First-principles data

BaIn6Sn2 (P4/mmm); DFT-r2SCAN (remark: doubtful); density of states within about 0.2 eV of the Fermi energy: 0.634 states/eV per atom
Ca6Y2O (Fm-3m); DFT-PBEsol; ΔH_f: -0.45 eV atom⁻¹
MoTeSe (Pmn2_1); SCAN+rVV10; ΔH_f: -0.21 eV atom⁻¹
alpha-KrF2, at 4 gigapascals; HSE06+D3; lattice parameter a: 3.887 Å; c-axis lattice parameter: 6.375 Å; theoretical density: 4.200 g/cm^3; mean nearest-neighbour (NN) spacing: 1.871 Å; d_min(F–first shell): 1.871 Å; maximum distance from F to its first-shell neighbors: 1.871 Å; vs observed: KrF2 (I4/mmm) at ambient pressure: a = 4.179, c = 6.489 Å (single crystal, 148 K, single-crystal X-ray diffraction); KrF2 (tetragonal) at ambient pressure: density = 3.24 g/cm³ (298 K)
zircon-type ScVO4 (I41/amd), +3% biaxial strain in the (110) plane, other dimensions held; MACE-MPA-0 (machine-learned potential); ΔE vs. the undeformed cell: 21.68 meV atom⁻¹; mean in-plane stress (negative in compression): 8.827 GPa
FePt3Ni3 (R3m); EAM (force field) (remark: without LO-TO splitting); maximum zone-center phonon frequency (no LO-TO splitting): 286 cm^-1
Sr4Te3 (R-3m), -1.6% uniaxial strain along [1-100]; GAM; ΔE vs. the undeformed cell: 1.364 meV atom⁻¹; stress along the uniaxial loading direction (positive for tension): -0.544 GPa
Nb2Pt5Al (Pmmm); DFT-r2SCAN; density of states within about 0.2 eV of the Fermi energy: 0.941 states/eV per atom
CoNiGeSi (Pm), ε_biax = +0.5% in the (001) plane; DFT-r2SCAN; lattice parameter a: 5.189 Å; cell parameter along the b axis: 3.301 Å; c-axis lattice parameter: 5.810 Å; theoretical density: 7.287 g/cm^3; mean nearest-neighbour (NN) spacing: 2.286 Å; d_min(Si–first shell): 2.244 Å
Cs2Zn2AsP (P-6m2); DFT-r2SCAN; ΔH_f: -0.54 eV atom⁻¹
NaAcPb2S4 (Cmme); PET-OMat-S+D3(BJ) (machine-learned potential); G_Hill: 26.65 GPa; Hill-averaged Young's modulus: 68.50 GPa; largest normal-mode wavenumber at the simulation cell's Brillouin-zone center: 295.4 cm^-1; energy difference ΔE with respect to the I4/mmm ordered configuration: 20.72 meV atom⁻¹; VRH Poisson's ratio: 0.285; longitudinal acoustic velocity (polycrystalline average): 3.739 km/s
Mn5Si2Al (I4/mmm); DFT-HSE06 (remark: doubtful: it relaxed to a cell whose proportions differ from the given one's by over 8%); volume per atom: 15.3 Å3/atom
NpSi2 (C2/c), +1% biaxial strain in the (010) plane; N12; net spin moment: 0.00 μB per atom
U2W (I4/mmm); AM05 (remark: doubtful: it includes the strain energy of another functional's geometry); ΔH_f: 0.24 eV atom⁻¹
C6H8N3O5Re (P-1), at 6 gigapascals; r2SCAN+rVV10; volume per atom: 8.2 Å3/atom; vs observed: C6H8N3O5Re (P-1) at ambient pressure: volume = 10.56 Å³/atom (292 K, diffraction)
CaMoO4 (I4_1/a), at 16 gigapascals; DFT-HSE06; lattice parameter a: 5.035 Å; c-axis lattice parameter: 10.76 Å; theoretical density: 4.869 g/cm^3; mean nearest-neighbour (NN) spacing: 1.849 Å; avg. NN distance at the Ca site (8 neighbors): 2.330 Å; vs observed: CaMoO4 (I41/a) at ambient pressure: a = 5.23, c = 11.44 Å, density = 4.255 g/cm³ (single crystal, 298 K)
TiMnSe4 (C2/m); DFT-PBEsol; net spin moment: 0.50 μB per atom
C6H8N2O2 (P2_1/c), at 4 gigapascals; OFR2; electron band mass: 2.23 m_0
bromoform (CHBr3) (P6_3), at 4.5 gigapascals; r2SCAN+D3(BJ); volume per atom: 19.0 Å3/atom
Rh4NiCu (P3m1); DFT-PBEsol; volume per atom: 12.9 Å3/atom
MgHg5SeTe5 (P3m1), -0.75% uniaxial strain along [1-100]; PET-OMAD-S+D3(BJ) (machine-learned potential); volume per atom: 31.9 Å3/atom
MgSn3O4 (I4mm); rVV10 (remark: doubtful); reciprocal of the direction-averaged inverse hole effective mass: 3.332 m_0
Fr2AsOF5 (I4mm), at 6 gigapascals; DFT-PBEsol; electron band mass: 0.75 m_0
Mo2CoPtAl8 (R3), ε_biax = -3% in the (10-10) plane; EAM (force field); volume per atom: 15.4 Å3/atom